compound  space group  method  result  experimental value
Zr<sub>5</sub>Co  Cm  DFT (r2SCAN)  calculated band gap 0.0 eV  -
V<sub>5</sub>Ru<sub>6</sub>Si  P2/m  DFT (r2SCAN)  mean Bader charge (V) 1.11 e; mean Bader charge (Ru) -0.99 e; mean Bader charge (Si) 0.40 e  -
C<sub>2</sub>H<sub>6</sub>N<sub>4</sub>S  C2/c  r2SCAN+rVV10  volume 9 Å³ per atom  volume = 9.82 Å³/atom (295 K, diffraction)
Mn<sub>6</sub>Sn<sub>2</sub>CN  P4/mmm  DFT (r2SCAN)  states at the Fermi level per eV per atom of its element (Mn 3d) 0.37; states at the Fermi level per eV per atom of its element (Sn 5s) 0.022; states at the Fermi level per eV per atom of its element (Sn 5p) 0.28; states at the Fermi level per eV per atom of its element (C 2p) 0.12; states at the Fermi level per eV per atom of its element (N 2p) 0.096  -
YAg4  I4/m  DFT (r2SCAN)  permittivity at 633 nm (ε1) -9.0; permittivity at 633 nm (ε2) 21  -
Sc<sub>5</sub>SiTe<sub>5</sub>  C2/m  r2SCAN+rVV10  elastic constant (C46) 0.3 GPa  -
Na<sub>2</sub>SrPbF<sub>6</sub>  R3  r2SCAN shifted to the HSE06 gap  onset of direct absorption at 1 per μm 6.19 eV; calculated onset above band gap 0.03 eV; onset of direct absorption at 10 per μm 6.58 eV; direct absorption at 589 nm 0.00 per μm; efficiency of an ideal solar cell 0.5 μm thick by direct absorption 0.0 %  -
Tl<sub>3</sub>LaCe<sub>2</sub>Se<sub>6</sub>  C2/m  r2SCAN+rVV10  net magnetic moment 0.0 μB per atom  -
AgRhTe<sub>4</sub>  P2/m  r2SCAN+rVV10  mean Bader basin volume (Ag) 20.4 Å³; mean Bader basin volume (Rh) 17.9 Å³; mean Bader basin volume (Te) 29.7 Å³  -
Rb<sub>2</sub>CrAgH<sub>6</sub>  P-3m1  DFT (r2SCAN)  mean Bader basin volume (Rb) 29.8 Å³; mean Bader basin volume (Cr) 10.9 Å³; mean Bader basin volume (Ag) 22.8 Å³; mean Bader basin volume (H) 11.9 Å³  -
Li<sub>2</sub>In<sub>2</sub>GeSe<sub>6</sub>  Cc  r2SCAN+rVV10 shifted to the HSE06 gap  calculated onset above band gap 0.58 eV; onset of direct absorption at 10 per μm 3.34 eV; direct absorption at 589 nm 0.00 per μm; efficiency of an ideal solar cell 0.5 μm thick by direct absorption 7.8 %  -
Ti3Ir3Ge2Si  P-62m  DFT (r2SCAN)  states at Fermi level with spin-orbit coupling 0.74 per eV per atom  -
Ba<sub>7</sub>Au<sub>4</sub>O  C2/m  DFT (r2SCAN)  elastic constant (C11) 39.0 GPa; elastic constant (C12) 12.5 GPa; elastic constant (C13) 15.7 GPa; elastic constant (C22) 39.0 GPa; elastic constant (C23) 25.3 GPa; elastic constant (C33) 34.7 GPa  -
K2ReS4  P21/m  r2SCAN+rVV10  net magnetic moment 0.1 μB per atom  -
LaPtO<sub>3</sub>  C2/m  DFT (r2SCAN)  distance to the next valence band 0.86 eV  -
Ta2B  I4/mcm  DFT (r2SCAN)  unscreened plasma energy of free electrons 4.66 eV; least unscreened plasma energy over polarisations 3.71 eV; lowest plasmon 22.72 eV; sunlight absorbed by an opaque piece 44 %; daylight through a 10 nm film 21 %; width of hyperbolic range 0.00 eV  -
In<sub>7</sub>Sn  Fm-3m  DFT (r2SCAN)  absorption of a small sphere in water (400 to 700 nm) 3.7 μm²/μm³; absorption of a small sphere in water (700 to 1350 nm) 1.2 μm²/μm³  -
La<sub>2</sub>GaGe  Amm2  DFT (r2SCAN)  unscreened plasma energy of free electrons 2.67 eV; least unscreened plasma energy over polarisations 1.78 eV; lowest plasmon 12.60 eV; sunlight absorbed by an opaque piece 52 %; daylight through a 10 nm film 25 %; width of hyperbolic range 0.00 eV  -
LiHgSCl  R3m  r2SCAN+rVV10  formation energy -1.1 eV per atom  -
HfNiP  P-6m2  DFT (r2SCAN)  elastic constant (C11) 367 GPa; elastic constant (C12) 168 GPa; elastic constant (C13) 116 GPa; elastic constant (C33) 259 GPa; elastic constant (C44) 110 GPa  -
zinc(II) sulfide  P3m1  DFT (r2SCAN)  electron density of states mass 0.20 m_e; effective density of conduction states at 300 K 2.3e+18 per cm³; distance to the next conduction band 0.00 eV; hole mass 1.2 m_e; hole density of states mass 1.9 m_e; effective density of valence states at 300 K 6.6e+19 per cm³  ZnS (phase not stated): hole mass = 0.59 m_e
CeSb2  Cmce  r2SCAN+rVV10  formation energy -0.9 eV per atom  -
KHI  R3m  r2SCAN+rVV10  nearest neighbours (H–H) 0.75 Å; nearest neighbours (K–H) 2.83 Å; nearest neighbours (H–I) 3.35 Å; nearest neighbours (K–I) 3.50 Å  -
ordered LaPt<sub>2</sub>Sb<sub>0.5</sub>As<sub>1.5</sub>  P-4m2  DFT (r2SCAN)  mean Bader basin volume (La) 21.6 Å³; mean Bader basin volume (Pt) 22.3 Å³; mean Bader basin volume (Sb) 20.3 Å³; mean Bader basin volume (As) 18.1 Å³  -